Simulation summary

Formula  Symmetry  Case  Functional  Remark  Calculated energy gap [eV]  experiment
InSbO4 (indium antimonate)  No. 13  -  r²SCAN  -  1.85  -
Ba3SiI2  Fddd  -  HSE06  -  0.58  -
LuAgS2  I41/amd  -  HSE06  -  1.80  -
Lu8Y7BiO24  P-3m1  -  r2SCAN0  -  4.88  -
AgMg2AlSe4  No. 31  -  an optimally tuned hybrid with spin-orbit coupling  -  3.80  -
Hg3BeTe4  No. 121  -  HSE06+D3  -  1.02  -
SrCa7Ge16O40  No. 5  -  HSE06  -  4.57  -
S8O (octasulfur monoxide)  No. 29  -  r2SCAN+rVV10  -  2.43  -
monoclinic dysprosium oxide  -  -  HSE06  4f levels left out  5.56  Dy2O3 (Ia-3): band gap = 4.9 eV (optical edge)
K3AlSe3  No. 14  -  r2SCAN+rVV10  -  3.08  -
BiInTe  Pnma  start: r²SCAN  GW (G0W0@r2SCAN)  -  1.04  -
Zn2Ge2As3P  C2  -  HSE06  -  1.35  -